Computed values

r2SCAN+SOC predicts that tetragonal Zr₃In₂Zn [P4/mmm, No. 123] has a volume of 20.7 Å³ per atom.
MACE-MPA-0 (machine-learned potential) predicts that tetragonal ScPd₄AlGa₂ [P4/mmm, No. 123] (remark: doubtful: it relaxed to a cell whose proportions differ from the given one's by over 8%) has a volume of 15.5 Å³ per atom.
r2SCAN predicts that In2Ga2AlP5 [I-4m2] has a hole effective mass (harmonic mean over directions) of 0.246 m₀, a GH of 45.38 GPa, a VRH-averaged elastic modulus E of 114.5 GPa, an elastic modulus C11 of 149.9 GPa and an elastic modulus C12 of 30.38 GPa.
HSE06 predicts that orthorhombic ZrTi₂O [Cmmm, No. 65] has a formation energy from the elements of -1.51 eV/atom.
PET-MAD-S 1.6 (machine-learned potential) gives trigonal Zr₃C₂ [P3̄m1, No. 164] (+0.75% (112̄0) biaxial strain) (remark: without LO-TO splitting) a highest optical phonon frequency at Γ of 571 cm^-1.
rev-vdW-DF2 gives monoclinic MgZrF₆ [C2/m, No. 12] a formation energy from the elements of -3.68 eV/atom.
r2SCAN+rVV10 predicts that CdZn5S6 [R3m] has a formation energy from the elements of -0.98 eV/atom.
GFN1-xTB (tight binding) predicts that wurtzite InN [P63mc] has a volume of 17.4 Å³ per atom. When it is measured, the volume is 15.39 Å³/atom (diffraction).
PET-MAD-S 1.6 (machine-learned potential) gives Tl2SbBi [I-42d] (remark: without LO-TO splitting) a highest optical phonon frequency at Γ of 141 cm^-1.
PET-OMAD-S (machine-learned potential) predicts that tetragonal MgGaN [P4/nmm, No. 129] has a volume of 12.5 Å³ per atom.
r2SCAN gives RbCdClBr2 [P21/m] (+1.5% biaxial strain in the (001) plane) a static dielectric constant ε0 of 8.7.
r2SCAN predicts that tetragonal ordered MgSe₀.₅Te₀.₅ [I4̄2d, No. 122] (+1.5% (100) biaxial strain) has a unit cell dimension c of 12.54 Å, a mass per unit volume of 3.534 g/cm³, an average nearest-neighbor distance of 2.645 Å, a shortest Se–neighbor distance in the first coordination shell of 2.595 Å, a longest center-to-vertex distance in the Se coordination polyhedron of 2.599 Å and an out-of-plane strain ε⊥ for the (100) orientation of -2.080 %.
PBEsol predicts that monoclinic Ba₂CoIr₃Cu₂ [Pm, No. 6] has a volume of 21.6 Å³ per atom.
r2SCAN+SOC gives MgTi2Zn [P4mm] a formation energy from the elements of -0.08 eV/atom.
TM predicts that La2CrMoO8 [C2] (+3% uniaxial strain along [001], other dimensions held) has a net spin moment of 0.17 Bohr magnetons per atom.
r2SCAN gives Nb2VRh [Ama2] a unit cell dimension a of 5.067 Å, a unit-cell parameter b of 7.093 Å, a unit cell dimension c of 7.071 Å, a mass per unit volume of 8.878 g/cm³ and an average nearest-neighbor distance of 2.571 Å.
optB86b-vdW predicts that monoclinic Ca₂AgCuS₄ [C2/m, No. 12] (remark: doubtful: the gap is so narrow that the bands may be crossed or inverted) has a calculated Eg^dir of 0.452 eV.
r2SCAN gives rhombohedral Zr₂VFe₃ [R3̄m, No. 166] (at a pressure of 12 GPa) (remark: doubtful; without LO-TO splitting) a highest optical phonon frequency at Γ of 366 cm^-1.
SevenNet-l3i5 (machine-learned potential) gives orthorhombic Ca₄Ag₃AuP₄ [Imm2, No. 44] (remark: without LO-TO splitting) a highest optical phonon frequency at Γ of 284 cm^-1.
LAK predicts that cubic Mo₆SiAs [Pm3̄, No. 200] has an average DOS within approximately ±0.2 eV of the Fermi level of 0.467 states/eV per atom.
r2SCAN gives Ti3Si [I4/mmm] a lowest zone-center optical phonon frequency (negative if imaginary) of 184.1 cm^-1, a phonon resistivity ρph perpendicular to c at T = 300 K of 39.60 μΩ·cm, a 300 K lattice-scattering resistivity along c of 57.86 μΩ·cm, an electron-phonon coupling constant λ of 0.497 and a 300 K electron mean free path of 3.235 nm.
r2SCAN gives Ga2Al4P3As3 [P-4m2] a mass per unit volume of 3.618 g/cm³, an average nearest-neighbor distance of 2.399 Å, a unit cell dimension a of 3.941 Å, a unit cell dimension c of 16.70 Å and a ⟨d⟩ from the As site to its 4 NNs of 2.439 Å.
HSE06 gives orthorhombic YInO₃ (+1.6% biaxial (010) strain at constant perpendicular cell length) a calculated Eg^dir of 4.038 eV.
PBE0 gives AcBr2I [Cmcm] (+3% uniaxial strain along [010]) a calculated Eg^dir of 4.610 eV.
PBEsol+SOC predicts that orthorhombic TaIr [Pnma, No. 62] has an average DOS within approximately ±0.2 eV of the Fermi level of 0.466 states/eV per atom.
PBEsol predicts that KFeO3 [R3] has a calculated band-gap energy of 0.73 eV.
optPBE-vdW gives hexagonal Ti₂Zn [P6̄2m, No. 189] (remark: without LO-TO splitting) a highest optical phonon frequency at Γ of 305 cm^-1.
PBEsol+SOC gives KHO [Cmc21] a volume of 13.2 Å³ per atom. When KHO (P21/c) is measured, the volume is 14.04 Å³/atom (diffraction).
PET-OMAD-S (machine-learned potential) gives hexagonal WTaSi₂ [P6̄m2, No. 187] (remark: without LO-TO splitting) a highest optical phonon frequency at Γ of 430 cm^-1.
N12 predicts that rhombohedral SrTeO₄ [R3̄m, No. 166] has a volume of 12.5 Å³ per atom. Experiment gives SrTeO4 (Pbcn) a volume of 15.40 Å³/atom (295 K, diffraction).
HSE06 predicts that tetragonal ordered Cs₀.₅Na₀.₅MgSb₀.₂₅As₀.₇₅ [I4mm, No. 107] (-3.6% biaxial (001) strain at constant perpendicular cell length) has a calculated Eg^dir of 1.607 eV.
HSE06 predicts that tetragonal Pt₂AuZn₃ [P4/mmm, No. 123] has a formation energy from the elements of -0.56 eV/atom.